- Ga2AlAsTe3 (space group Cm): HSE06 hybrid DFT calculated bandgap energy 0.83 eV
- K3NaSe2 (space group Ibam): r2SCAN+rVV10 G-modulus 8 GPa, Young's modulus 20 GPa
- GdCdIn2 (space group Cmcm), (110) surface: r2SCAN meta-GGA non-dissociative H2 adsorption energy with the r2SCAN functional -0.05 eV
- CeSi (space group Pnma): r2SCAN+rVV10 atomic volume 24.1 Å³ per atom [experiment: volume 24.42 Å³/atom (diffraction)]
- CuIn3P2Te2 (space group P-4m2): HSE06 hybrid DFT calculated bandgap energy 0.76 eV
- YZr4Ru5 (space group R-3m): r2SCAN meta-GGA net spin moment 0.00 Bohr magnetons per atom
- Bi5Ru2O12 (space group C2/m): r2SCAN meta-GGA calculated bandgap energy 0.74 eV
- BeTe (space group P4/nmm): r2SCAN+rVV10 exfoliation energy per unit area 15.5 meV/Å², exfoliation energy excluding the vdW contribution 2.8 meV/Å²